{"formula": "CaEuPBr", "sg": "R3m, #160", "xc": "r²SCAN+rVV10", "volume per atom [Å^3/atom]": 27.6}
{"formula": "C16H15BrN2O", "sg": "P-1", "xc": "r²SCAN+rVV10", "volume per atom [Å^3/atom]": 9.9}
{"formula": "ZrMn₂C₂", "sg": "P3̄m1, #164", "xc": "r2SCAN", "volume per atom [Å^3/atom]": 10.9}
{"formula": "BaNiP", "sg": "P21/c", "xc": "r2SCAN", "volume per atom [Å^3/atom]": 22.5}
{"formula": "NaCaHgBi", "sg": "F4̄3m, #216", "xc": "r²SCAN+rVV10", "volume per atom [Å^3/atom]": 27.4}
{"formula": "ScMg₃", "sg": "Pm3̄m, #221", "xc": "r2SCAN", "volume per atom [Å^3/atom]": 22.9}
{"formula": "ZrCuGeP", "sg": "P4/nmm, #129", "xc": "r2SCAN", "volume per atom [Å^3/atom]": 15.7}
{"formula": "Ni(UO2)2(AsO4)2·12H2O", "sg": "P-1", "measured": "volume = 10.63 Å³/atom (diffraction)", "xc": "r²SCAN+U+rVV10", "volume per atom [Å^3/atom]": 10.2}
{"formula": "Ho₆NpO₁₂", "sg": "R3̄, #148", "xc": "r2SCAN", "volume per atom [Å^3/atom]": 13.7}
{"formula": "In3SnI5", "sg": "C2/c", "xc": "r²SCAN+rVV10", "volume per atom [Å^3/atom]": 37.4}
{"formula": "YRhGe₃", "sg": "P2/m, #10", "xc": "r2SCAN", "volume per atom [Å^3/atom]": 19.3}
{"formula": "BaPd2Ge2", "sg": "I4/mmm", "xc": "r2SCAN", "volume per atom [Å^3/atom]": 22.3}
{"formula": "Ra2MgCl6", "sg": "P21/c", "xc": "r²SCAN+rVV10", "volume per atom [Å^3/atom]": 26.8}
{"formula": "Ta₅Nb₂W", "sg": "Pbam, #55", "xc": "r2SCAN", "volume per atom [Å^3/atom]": 17.9}
{"formula": "Ag₂In₂SnS₆", "sg": "C2/m, #12", "xc": "r2SCAN", "volume per atom [Å^3/atom]": 21.9}
{"formula": "Na₂LiAsSe₄", "sg": "I4̄, #82", "xc": "r²SCAN+rVV10", "volume per atom [Å^3/atom]": 25.1}